{"compound": "Al2 Cu1 Ru3", "space_group": "P4/mmm, no. 123", "method": "vdW-DF3-opt1", "density of electronic states g(E) within roughly 0.2 eV on either side of the Fermi level [states/eV per atom]": 1.124}
{"compound": "Ag1 O2 Pd1", "space_group": "Pmna, no. 53", "method": "LDA", "density of electronic states g(E) within roughly 0.2 eV on either side of the Fermi level [states/eV per atom]": 0.543}
{"compound": "zinc-blende AlAs", "space_group": "F-43m", "system": "+4.5% shear strain between [001] and [110]", "method": "r2SCAN", "frequency of the lowest Γ-point optical mode (negative values denote imaginary frequencies) [cm⁻¹]": 350.8, "orientation-averaged phonon thermal conductivity at 300 K [W/(m·K)]": 95.57, "orientation-averaged phonon thermal conductivity at 300 K for isotopically pure material [W/(m·K)]": 95.57, "experiment": "unstrained AlAs (zincblende, F-43m): thermal conductivity = 91 W/(m K) (298 K)"}
{"compound": "awaruite (Ni3Fe)", "system": "(001) in-plane biaxial strain of +1.2%", "method": "EAM (force field)", "remark": "without LO-TO splitting", "top zone-centre optical mode [cm⁻¹]": 310}
{"compound": "Br4 Cl2 Rb2 Te1", "space_group": "I4/m, no. 87", "method": "HSE06", "formation energy [eV per atom]": -1.21}
{"compound": "Mg2HfZrN4", "space_group": "P2/m", "system": "+1.2% biaxial strain in the (010) plane", "method": "GLLB-SC", "computed electronic band gap [eV]": 2.58}
{"compound": "YInS3", "space_group": "Pnma", "method": "PBEsol", "volume per atom [A^3/atom]": 21.4}
{"compound": "Ba2Sr2SSe3", "space_group": "Pmmm", "method": "r2SCAN", "directional harmonic mean hole mass ⟨1/m_h*⟩⁻¹ [mₑ]": 0.534, "highest Γ-point phonon frequency of the simulation cell [cm⁻¹]": 213.5, "mixing energy relative to Ba4SSe3 and Sr4SSe3 in the Pmmm structure [meV atom⁻¹]": 26.53}
{"compound": "Cu2 Mg1 Ti1", "space_group": "P4/mmm, no. 123", "method": "r2SCAN", "formation energy [eV per atom]": -0.08}
{"compound": "N6 Nb5 Zr1", "space_group": "P-6m2, no. 187", "method": "HLE17", "density of electronic states g(E) within roughly 0.4 eV on either side of the Fermi level [states/eV per atom]": 0.276}
{"compound": "Hg1 S2 Sn1", "space_group": "P3m1, no. 156", "system": "uniaxial ε_[11-20] = +1.5%, ε_⊥ = 0", "method": "r2SCAN", "remark": "doubtful: it relaxed to a cell whose proportions differ from the given one's by over 8%", "frequency of the lowest Γ-point optical mode (negative values denote imaginary frequencies) [cm⁻¹]": 14.23}
{"compound": "Cl1 Cs1 F6", "space_group": "R-3m, no. 166", "system": "uniaxial strain ∥ [11-20]: +2%", "method": "r2SCAN", "remark": "doubtful: two programs disagree under PBEsol", "volume per atom [A^3/atom]": 18.0}
{"compound": "Ga1 Ir1 N1 Sr2", "space_group": "P4/mmm, no. 123", "method": "optPBE-vdW", "density of electronic states g(E) within roughly 0.2 eV on either side of the Fermi level [states/eV per atom]": 0.595}
{"compound": "scheelite-type LuVO4", "space_group": "I4_1/a, no. 88", "system": "(110) in-plane biaxial strain of +1.2%", "method": "PBEsol", "frequency of the lowest Γ-point optical mode (negative values denote imaginary frequencies) [cm⁻¹]": 105.8, "mean high-frequency relative permittivity": 5.292, "static refractive index n(0) averaged over directions": 2.300}
{"compound": "SrMgCu2Zn2", "space_group": "P-3m1", "method": "HSE06", "remark": "without LO-TO splitting", "top zone-centre optical mode [cm⁻¹]": 238}
{"compound": "MgYAlPb2", "space_group": "P3m1", "method": "HSE03", "K_0 [GPa]": 51}
{"compound": "La2GaNiB2N2", "space_group": "P-4m2", "method": "HSE06", "K_0 [GPa]": 149}
{"compound": "Ca2PI", "space_group": "R-3m", "method": "PBEsol", "a-axis length [angstrom]": 4.243, "c lattice constant [angstrom]": 21.96, "density [g/cm³]": 3.463, "mean nearest-neighbor separation [angstrom]": 2.949, "experiment": "a = 4.31, c = 22.19 Å (diffraction)"}
{"compound": "Ag1 Cu1 Ge1 Hg1 S4", "space_group": "I-4, no. 82", "method": "PET-OMat-S (machine-learned potential)", "K_0 [GPa]": 61}
{"compound": "Ca4 O5 Sr1", "space_group": "I4/m, no. 87", "method": "r2SCAN", "frequency of the lowest Γ-point optical mode (negative values denote imaginary frequencies) [cm⁻¹]": 169.7, "mean high-frequency relative permittivity": 3.526, "static refractive index n(0) averaged over directions": 1.878, "n_e − n_o": -0.001}
{"compound": "Al1 In2 Ti3", "space_group": "P4/mmm, no. 123", "method": "PBEsol", "formation energy [eV per atom]": -0.28}
{"compound": "Co1 Cs2 F1 S2", "space_group": "P-3m1, no. 164", "system": "uniaxial ε_[0001] = +2.25%, ε_⊥ = 0", "method": "PBEsol", "computed direct gap E_g,dir [eV]": 0.941}
{"compound": "Al6 Cu3 Hf2 Sc1", "space_group": "C2/m, no. 12", "method": "r2SCAN", "density [g/cm³]": 6.555, "mean nearest-neighbor separation [angstrom]": 2.813, "a-axis length [angstrom]": 9.743, "b-axis length [angstrom]": 5.662, "c lattice constant [angstrom]": 6.930, "β (conventional cell) [deg]": 90.36}
{"compound": "Cl6 In1 Tl2 Y1", "space_group": "R3, no. 146", "method": "PBEsol", "K_0 [GPa]": 17}